How well do first-principles methods describe C4H14Ga2N2Se5 (C2/c)?

Volume: measured: 13.22 Å³/atom (293 K, diffraction) | calculated: r2SCAN+rVV10 12.94 Å³/atom